With r2SCAN, we obtain for Ba1 Li2 Si1 in Pmmn an atomic volume of 24.7 A^3/atom. Experimentally, it has a volume of 25.00 Å³/atom (diffraction). With at 0 K, r2SCAN+rVV10, we obtain for tetragonal silver tetraiodomercurate(II) a maximum clamped Pockels coefficient r^S of 14.42 pm/V, a n³r^S in the optimum orientation of 173.1 pm/V and a max. n³r^S/ε (ε parallel to the field) of 19.43 pm/V.